r²SCAN predicts that Mn at the Ti position (MnTi) (3-fold site) in Hf2Ti3N4 (P-3m1, #164) (substitution level 1/12) (remark: doubtful) has a net spin magnetisation per cell of 1.808 Bohr magnetons.
PBEsol+DMFT gives Ti2Cr2Al7Ga5 (I-42m, #121) a largest long-lived d-shell local moment in the paramagnetic state of 1.659 Bohr magnetons, a largest unscreened (instantaneous) d-shell local moment of 2.499 Bohr magnetons and a ratio of the quasiparticle effective mass to the band mass of 3.674.
LDA gives the Sc3FeIn3Ge2 (10-10) surface (P-62m, #189) (12.2 Å thin film) a N(E) within ~0.2 eV of E_F of 0.711 states/eV per atom.
optB88-vdW predicts that Ta substituting for Sb (next to 6 Se) in Sb2Se2Te (R3m) (1 in 14) has a substitutional energy of -0.36 eV.
GGA-PBEsol predicts that Rh5Zn4Si (P4/mmm, #123) (remark: without LO-TO splitting) has a maximum zone-center phonon frequency (no LO-TO splitting) of 376 1/cm.
r²SCAN gives the AlB2-type MgB2 (10-11) surface (P6/mmm, #191) (10.6 Å thin film) a mean nearest-neighbour distance of 1.937 Å, a slab thickness d between the centres of the outermost atoms of 8.898 Å and a shortest interatomic contact of 1.622 Å.
GGA-PBEsol predicts that NiAgCu2In2 (P3m1, #156) (remark: without LO-TO splitting) has a maximum zone-center phonon frequency (no LO-TO splitting) of 199 1/cm.
mBEEF predicts that Zn at the Hg position (ZnHg) in Cu2HgO4 (I41/a, #88) (substitution level 1/4) has a calculated widest band gap in the vicinity of the Fermi level of 0.476 eV and a calculated energy gap between occupied and unoccupied states of 0.476 eV.
HSE predicts that substitutional Ir (IrSi) in c-Si (substitution level 1/54) (remark: doubtful) has a net spin magnetisation per cell of 1 Bohr magnetons.
BEEF-vdW predicts that Pt substituting for Pd in ScPdAg (I4mm) (1 in 9) has a N(E) within ~0.4 eV of E_F of 0.548 states/eV per atom.
GGA-PBEsol predicts that the RhNiP (10-10) surface (P-62m, #189) (20.4 Å thin film) has a workfunction of 5.02 eV.
sX-LDA gives ordered GaP0.2Sb0.8 (Imm2, #44) a calculated E_g (direct) of 0.348 eV.
r²SCAN gives Cl substituting for Si in FeSi-type RuSi (P213) (1 in 16) an a-axis lattice constant of 4.733 Å, a mean dopant-site bond length (CN = 13) of 2.811 Å and a relative change in volume per atom of 1.746 %.
r²SCAN predicts that the (11-20) surface of YPt2Ga (P63/mmc) (10.8 Å film) has a workfunction of 3.95 eV.
HSE predicts that Ta at the Ge position (TaGe) in cristobalite-type GeO2 (P41212, #92) (substitution level 1/8) has a calculated widest band gap in the vicinity of the Fermi level of 5.210 eV and a calculated energy gap between occupied and unoccupied states of 0.000 eV. Experiment gives undoped GeO2 (rutile, P42/mnm) a band gap of 4.6 eV (single crystal, spectroscopic ellipsometry).
r²SCAN+SOC gives the La3Al2Sn2 (100) surface (Immm, #71) (11.0 Å thin film) a N(E) within ~0.2 eV of E_F of 0.869 states/eV per atom.
GGA-PBEsol predicts that neutral H in an interstitial position (H_i) in CsGeO6I (P312, #149) (pure-element reservoirs, 27-atom supercell) has a formation energy of -0.30 eV.
HSE predicts that the HgGaSbTe (11-20) surface (R3m, #160) (8.9 Å thin film) has an electron affinity (EA) of 3.84 eV.
GGA-PBEsol predicts that a neutral Cu vacancy in CaZrCu2 (P4/mmm) (32-atom cell) has a N(E) within ~0.4 eV of E_F of 0.818 states/eV per atom.
vdW-DF-C09 predicts that PtPdNi2Si2 (P4mm) has a N(E) within ~0.4 eV of E_F of 0.209 states/eV per atom.
r²SCAN gives Ni substituting for Ge in β-Ge3N4 (P63/m) (16.7% Ni) an a-axis lattice constant of 8.066 Å, a unit-cell parameter c of 3.065 Å, a mean dopant-site bond length (CN = 4) of 1.845 Å and a relative change in volume per atom of 0.254 %.
r²SCAN predicts that a (10-10)-oriented slab of MgY3N (~8 Å thick ({211} of the parent cubic lattice), outermost Y replaced by Lu) has a calculated energy gap of 0.00 eV.
PET-OMat-S (machine-learned potential) gives CaCuAl (Pnma, #62) a lowest Γ-point phonon frequency excluding acoustic modes (imaginary reported as negative) of 82.82 1/cm.
HSE predicts that Lu at the La position (LuLa) (next to 3 As, 2 Bi and 1 Sb) in La4As2SbBi (P2/m, #10) (substitution level 1/16) (remark: doubtful: it includes the strain energy of another functional's geometry) has a substitutional energy of 0.71 eV.
r²SCAN+D3(BJ)-ATM predicts that Mg substituting for Li in Li2BaAs2 (I4/mmm) (1 in 18) has a calculated energy gap between occupied and unoccupied states of 0.000 eV.
GGA-PBEsol gives a neutral In-site vacancy (VIn) (site 3 of 3) in ordered InP0.6Sb0.4 (C2, #5) (pure-element reservoirs, 40-atom supercell) (remark: doubtful) a formation energy of 3.17 eV.
HSE gives SrPb3Te4 (Cmmm, #65) a calculated widest band gap in the vicinity of the Fermi level of 1.446 eV and a calculated energy gap between occupied and unoccupied states of 1.446 eV.
GGA-PBEsol predicts that Cu3SbTe2Se2 (C2, #5) has a Se–neighbour distance averaged over the 4 closest atoms of 2.445 Å and a Te–neighbour distance averaged over the 4 closest atoms of 2.611 Å.
rev-vdW-DF2 gives Y3LuSi4 (Cm, #8) a N(E) within ~0.4 eV of E_F of 0.569 states/eV per atom.
OFR2 gives Ge at the Si position (Ge_Si) in LaV2Si2C (P4/mmm, #123) (substitution level 1/8) (remark: doubtful: it includes the strain energy of another functional's geometry) a substitutional energy of 0.05 eV.
r²SCAN gives N substituting for C in Ta4GaAlC2 (P-6m2) (1 in 8) a N(E) within ~0.4 eV of E_F of 0.334 states/eV per atom.
r²SCAN+rVV10 predicts that the (100) surface of TeO2 (Fdd2) (9.7 Å film) has a VBM depth below vacuum of 6.53 eV.